DFT results

We ran SevenNet-l3i5 (machine-learned potential) on Pb8S2Se3Te3 (Pmm2, orthorhombic) and found that its formation energy is -0.48 eV/atom.

When ordered Ta0.25Nb0.75N (Pmm2, orthorhombic) is calculated with PBEsol, the density of states within about 0.4 eV of the Fermi level is 0.112 states/eV per atom and the energy relative to the Fmm2 order is -0.112 meV/atom.

We ran LDA on YSc2In2N5 (R3m, rhombohedral) ((0001) in-plane biaxial strain of +2.4%, no out-of-plane cell relaxation) and found that its electron effective mass is 0.37 m_e.

When cubic LaAlO3 (Pm-3m) (+1.5% biaxial strain in the (001) plane) is calculated with PBEsol, the density is 6.474 g/cm³, the mean distance to the nearest neighbour is 2.049 Å, the shortest distance from O to its first shell of neighbours is 1.868 Å, the longest distance from O to its first shell of neighbours is 1.916 Å and the strain normal to the (001) plane is -1.054 %. When unstrained LaAlO3 (pseudocubic perovskite, R-3c) is measured, the density is 6.51 g/cm³ (single crystal, 298 K).

When NbWSn2Se8 (P3m1, trigonal) (at 6 gigapascals) is calculated with PBE+D3(BJ), the volume is 20.4 Å³/atom.

When FeCoPdRu (Pmmm, orthorhombic) (constrained to the FeCoPdNi lattice) is calculated with PBEsol, the calculated band gap is 0.00 eV.

When TaVN2 (P-6, hexagonal) (+1.5% [1-100] uniaxial strain) is calculated with LAK, the density of states within about 0.4 eV of the Fermi level is 0.246 states/eV per atom.

We ran r²SCAN on bixbyite-type Al2O3 and found that its volume is 8.8 Å³/atom. In the lab, Al2O3 (R-3c) shows a volume of 8.49 Å³/atom (298 K, diffraction).